First-principles data

According to DFT (PBEsol), the (010) face of Pb5SSe2Te2 (R3m) (d_slab = 8.8 Å) has a calculated band gap of 0.99 eV. According to r2SCAN0, Na2LiN3O6 (Imm2) has a calculated band gap of 5.14 eV. According to DFT (PBE), the (010) face of NiSi (nickel monosilicide) (Pmmn) (d_slab = 11.4 Å) has a calculated band gap of 0.00 eV. When bulk NiSi (Pnma) is measured, the band gap is 0 eV (metallic, no gap). At the GLLB-SC level, wurtzite gallium phosphide (P63mc) shows a calculated band gap of 2.14 eV. In experiments on GaP (P63mc), the band gap is 2.19 eV (nanostructure, film, 10 K, photoluminescence excitation). According to RPBE, NiFe (P4mm) has a calculated band gap of 0.00 eV. At the WC level, the (001) face of N2OZr2 (Pnma) (d_slab = 16.8 Å) shows a calculated band gap of 0.78 eV. At the HSE06@PBE level, a two-dimensional crystal of MoS4Se2W2 (Cm) (thickness 1 layer) shows a calculated band gap of 2.17 eV. At the DFT (PBEsol) level, a thin (001)-oriented layer of V-Ni compound VNi2 (about 8 Å thick, with platinum in place of the outermost nickel) shows a calculated band gap of 0.00 eV. At the PBE+D3(BJ) level, MoSTe (R3m) shows a calculated band gap of 0.36 eV. At the DFT-LDA level, Al2SbP (P-4m2) shows a calculated band gap of 0.54 eV. At the r2SCAN meta-GGA level, the (110) surface of RuGe (Pm-3m) (17.0 Å film) shows a calculated band gap of 0.00 eV. In the lab, bulk RuGe (B20 cubic, P213) shows a band gap of 0.15 eV (ceramic, electrical resistivity). According to HSE06 hybrid DFT, GeN4SnZn2 (Pc) has a calculated band gap of 1.90 eV. According to revPBE, the (001) face of C49 titanium disilicide (Cmcm) (d_slab = 3.5 Å) has a calculated band gap of 0.00 eV. As measured, bulk TiSi2 (C49, Cmcm) has a band gap of 0 eV (metallic, no gap). At the rev-vdW-DF2 level, 3R-WS2 (R3m) shows a calculated band gap of 1.00 eV. When it is measured, the optical gap is 2.07 eV (3R). According to DFT (PBE), the (11-20) face of ordered Si0.5Ge0.5 (R-3m) (H-terminated 9.9 Å slab) has a calculated band gap of 0.96 eV. In the lab, Si0.5Ge0.5 (alloy, amorphous) shows an optical gap of 1.45 eV (film, hydrogenated a-Si,Ge:H, about 50 at.% Ge, glow discharge, Tauc plot). At the HSE06@PBE level, GaTe (gallium telluride) (R3m) shows a calculated band gap of 0.48 eV. Measurements on GaTe (monoclinic layered, C2/m) find a band gap of 1.66 eV (photoluminescence). At the TPSS level, the niobium vanadium carbide NbVC (P3m1) shows a calculated band gap of 0.00 eV. According to HSE06 hybrid DFT, a two-dimensional crystal of MoS3SeW (Cm) (2-layer slab) has a calculated band gap of 1.69 eV. At the r2SCAN+D3(BJ) level, a two-dimensional crystal of ordered In0.5Ga0.5Se (P3m1) (3-layer slab) shows a calculated band gap of 1.22 eV. According to DFT (PBE), the (100) face of rutile titanium dioxide (P42/mnm) (d_slab = 11.6 Å) has a calculated band gap of 2.07 eV. Measurements on bulk TiO2 (rutile, P42/mnm) find a band gap of 3.0 eV (bulk). According to DFT-LDA, a two-dimensional crystal of ordered Hf0.75Zr0.25Se2 (C2/m) (2-layer slab) has a calculated band gap of 0.33 eV. At the DFT (PBE) level, ordered W0.5Mo0.5O3 (P4mm) shows a calculated band gap of 0.19 eV. According to PBE+SOC, ordered Sn0.125Si0.375Ge0.5 (P-43m) has a calculated band gap of 0.15 eV. According to optB88-vdW, wurtzite gallium nitride has a calculated band gap of 1.74 eV. As measured, it has a band gap of 3.39 eV (bulk). According to DFT (PBE), the cadmium magnesium zinc oxide CdMg2Zn2O5 (Cm) has a calculated band gap of 1.14 eV. According to PBE0@PBE, the (010) face of magnesium cadmium oxide Mg2CdO3 (Immm) (d_slab = 9.0 Å) has a calculated band gap of 3.95 eV. At the DFT-LDA level, wulfenite (lead molybdate) shows a calculated band gap of 2.45 eV. According to r2SCAN+D3(BJ), the (11-20) face of scandium indium aluminum nitride ScInAl2N4 (P3m1) (d_slab = 6.6 Å) has a calculated band gap of 1.82 eV. According to rev-vdW-DF2, Bi2GeSe2Te2 (R3m) has a calculated band gap of 0.40 eV. According to optB88-vdW, a thin (10-10)-oriented layer of ZnO (zinc oxide) (about 11 Å thick, with nickel in place of the outermost zinc) has a calculated band gap of 0.00 eV. According to DFT (PBEsol), the (110) face of HgTe (mercury telluride) (F-43m) (d_slab = 6.9 Å) has a calculated band gap of 0.73 eV. Experiment gives bulk HgTe (F-43m) a band gap of 0 eV (a semimetal, at an unstated temperature). According to HSE06@PBE, the (11-20) face of sodium indium fluoride NaInF4 (R-3m) (d_slab = 5.8 Å) has a calculated band gap of 6.66 eV.